r²SCAN run on Mn2Tc2O7 (I41/amd) finished: largest single-site spin moment (m_max) = 4.500 Bohr magnetons
GGA-PBE run on MnGeTe2 (Pmmm) finished: largest single-site spin moment (m_max) = 4.406 Bohr magnetons
PBE+U run on NiCuGe2O6 (C2/c, monoclinic) finished: largest single-site spin moment (m_max) = 1.810 Bohr magnetons
PBE+U run on Re3MoGdSi2 (Pnnm, orthorhombic) finished: largest single-site spin moment (m_max) = 6.890 Bohr magnetons
GGA-PBEsol run on NiNa2O2 (I4/mmm, tetragonal) (remark: not the ground state) finished: largest single-site spin moment (m_max) = 1.234 Bohr magnetons
HSE run on RuCr2AuO4 (C2/m, monoclinic) (remark: not the ground state) finished: largest single-site spin moment (m_max) = 2.487 Bohr magnetons
PBE+U run on CsZnMnF6 (Imma) finished: largest single-site spin moment (m_max) = 3.830 Bohr magnetons
PBE+U run on V2WO6 (P42/mnm, tetragonal) finished: largest single-site spin moment (m_max) = 1.900 Bohr magnetons [experiment: ordered moment = 0.9 μB (for V, neutron powder diffraction)]
DFT-LDA run on ilmenite-type manganese metastannate, biaxial ε∥ = -1.5%, (0001) plane finished: largest single-site spin moment (m_max) = 4.724 Bohr magnetons
DFT-LDA run on corundum divanadium trioxide, [0001]–[1-100] shear strain: +1.5% finished: largest single-site spin moment (m_max) = 0.979 Bohr magnetons [experiment: unstrained V2O3 (R-3c): ordered moment = 1.2 μB (for V)]
r²SCAN run on Zn2CuI6, 2D slab, cell parameters taken from CuNi2I6 (remark: doubtful) finished: largest single-site spin moment (m_max) = 0.348 Bohr magnetons
GGA-PBE run on magnetite (triiron tetraoxide) (Fd-3m, cubic) (remark: not the ground state) finished: largest single-site spin moment (m_max) = 3.876 Bohr magnetons [experiment: ordered moment = 4 μB (powder, for Fe, 298 K, A (tetrahedral) site, room temperature uncertain)]
GGA-PBEsol run on PtNd2O4 (Fmmm, orthorhombic) (remark: doubtful: differences from other cells or methods may come from unequal k-meshes, smearings or other settings) finished: largest single-site spin moment (m_max) = 2.871 Bohr magnetons
RPBE run on FeBaF4 (Cmc21, orthorhombic) finished: largest single-site spin moment (m_max) = 3.659 Bohr magnetons [experiment: ordered moment = 4.1 μB (for Fe, 4.2 K)]
GGA-PBE run on Pd11Ir4Mn5B (P4/mmm, tetragonal) finished: largest single-site spin moment (m_max) = 3.930 Bohr magnetons
GGA-PBE run on CoTiP (Pnma, orthorhombic) finished: largest single-site spin moment (m_max) = 0.000 Bohr magnetons
GGA-PBE run on GdNaO2 (I41/amd, tetragonal) finished: largest single-site spin moment (m_max) = 6.802 Bohr magnetons
DFT-LDA run on spinel CdCr2S4 (Fd-3m), spins alternating (001) planes finished: largest single-site spin moment (m_max) = 2.637 Bohr magnetons, energy relative to the FM-initialized state = 31.70 meV per Cr atom [experiment: CdCr2S4 (normal cubic spinel, Fd-3m): ordered moment = 3 μB (single crystal, for Cr, 2 K, SQUID magnetometry)]
r²SCAN run on Mn2IrBa3O9 (R-3m, rhombohedral) finished: largest single-site spin moment (m_max) = 3.380 Bohr magnetons
GGA-PBEsol run on VCaS3 (P4mm, tetragonal) finished: largest single-site spin moment (m_max) = 1.007 Bohr magnetons
r2SCAN0 run on Na2VO3 (Cmc21) finished: largest single-site spin moment (m_max) = 1.006 Bohr magnetons
GGA-PBE run on Ga3MnSc (P4/mmm, tetragonal) finished: largest single-site spin moment (m_max) = 2.630 Bohr magnetons
PBE+U run on manganous oxide (I-4m2, tetragonal), biaxial ε∥ = -0.75%, (001) plane finished: largest single-site spin moment (m_max) = 4.418 Bohr magnetons [experiment: unstrained MnO (Fm-3m): ordered moment = 4.892 μB (for Mn, bulk)]
HSE03 run on iron monoselenide (Cmme, orthorhombic) finished: largest single-site spin moment (m_max) = 3.053 Bohr magnetons